hybrid DFT (HSE06) gives CuIn₂ in No. 166 a computed band-gap energy of 0.00 eV. r²SCAN+D3(BJ)-ATM gives Sr2LuSbO6 in C2/m (on the lattice of Sr2LuBiO6) a mean high-frequency relative permittivity of 3.782 and a polarization-averaged long-wavelength refractive index of 1.945. DFT (r2SCAN) gives AuAgSe₄ in No. 13 (remark: without LO-TO splitting) a highest-frequency Γ mode without LO–TO splitting of 244 1/cm. DFT (r2SCAN) gives In₂Al₂NSb₃ in No. 156 a minimum optical phonon frequency ω_min at the Γ point (imaginary modes negative) of 31.15 1/cm. DFT (r2SCAN) predicts that LiCuGa₂Se₄ in No. 82 (+0.75% [110] uniaxial strain) has a unit cell dimension c of 11.00 Å, a density ρ of 4.851 g/cm^3, an average distance from each atom to its closest neighbor of 2.432 Å, a minimum first-shell distance around Ga of 2.419 Å, a longest Ga–neighbour distance in the first coordination sphere of 2.432 Å and a strain averaged over the two transverse directions of -0.211 %. PBEsol+U predicts that Fr₂MnI₄Cl₂ in No. 139 has a total magnetic moment per atom of 0.34 μ_B/atom. DFT-LDA gives Ba2SrNa in Pmmm (on the lattice of Ba2SrCa) a computed band-gap energy of 0.00 eV. HISS predicts that disodium peroxide in No. 12 has a computed band-gap energy of 5.05 eV. hybrid DFT (HSE06) predicts that MoZr2N in Immm (remark: without LO-TO splitting) has a highest-frequency Γ mode without LO–TO splitting of 734 1/cm. PET-OMat-S (machine-learned potential) gives LaRhP in No. 109 (remark: without LO-TO splitting) a highest-frequency Γ mode without LO–TO splitting of 313 1/cm. MACE-MPA-0+D3(BJ) (machine-learned potential) gives SnPt₃S₆Se₂ in No. 156 a mean atomic volume of 20.2 A^3/atom. PET-OMat-S (machine-learned potential) predicts that L21 TiCo₂Ge has a minimum optical phonon frequency ω_min at the Γ point (imaginary modes negative) of 191.2 1/cm. r²SCAN+D3(BJ) gives tetragonal CHN (P = 1.5 GPa) a mean atomic volume of 11.2 A^3/atom. DFT (r2SCAN) predicts that VTiSiGe₃ in No. 5 has an average nearest-neighbor distance at the 14-coordinate V site of 2.863 Å. hybrid DFT (HSE06) gives Sc2Y3AlN6 in Cmmm a computed band-gap energy of 1.18 eV. hybrid DFT (HSE06) predicts that SrLaKSSe2 in Cmcm has a density ρ of 2.069 g/cm^3, an average distance from each atom to its closest neighbor of 2.969 Å, a lattice constant a of 4.520 Å, a b lattice parameter of 26.73 Å, a unit cell dimension c of 12.10 Å and an average nearest-neighbor distance at the 4-coordinate K site of 3.215 Å. DFT (PBEsol) gives ordered TaAs₀.₄P₀.₆ in No. 187 a ΔE_f of -0.86 eV per atom. r²SCAN+D3(BJ) gives Pt3TeS2Se3 in Cm (-2% uniaxial strain along [010]) a lattice constant a of 12.49 Å, a b lattice parameter of 3.646 Å, a unit cell dimension c of 8.477 Å, a density ρ of 8.838 g/cm^3, an average distance from each atom to its closest neighbor of 2.469 Å and a minimum first-shell distance around S of 2.390 Å. PET-OMAD-S (machine-learned potential) predicts that AlTi in No. 67 has a ΔE_f of -0.19 eV per atom. Experiment gives AlTi (P4/mmm) a formation enthalpy of -75 kJ/mol, or -0.389 eV/atom (298 K). LDA+SOC gives CsRb₂As in No. 225 (constrained to the CsK₂As lattice) a computed min. direct gap of 0.889 eV. DFT (PBEsol) predicts that Ni₅AlAs in No. 123 has a C33 of 275.9 GPa, a C44 of 114.8 GPa, a Poisson's ratio from the Hill-averaged bulk and shear moduli of 0.300, an aggregate compressional wave velocity V_P of 6.250 km s⁻¹, a polycrystalline transverse sound velocity of 3.341 km s⁻¹ and a Debye temperature derived from elastic moduli of 488.8 K. DFT-LDA predicts that Ga2AlBN4 in P-42m (remark: without LO-TO splitting) has a highest-frequency Γ mode without LO–TO splitting of 768 1/cm. HSEsol gives GaAl₂N₃ in No. 71 (+0.75% equibiaxial strain in (010)) a computed min. direct gap of 4.037 eV. As measured, GaAl2N3 (alloy, P63mc) has a band gap of 4.87 eV (film, optical transmittance and reflectance). SevenNet-l3i5 (machine-learned potential) gives HfCo₄Pt in No. 216 a minimum optical phonon frequency ω_min at the Γ point (imaginary modes negative) of 70.14 1/cm.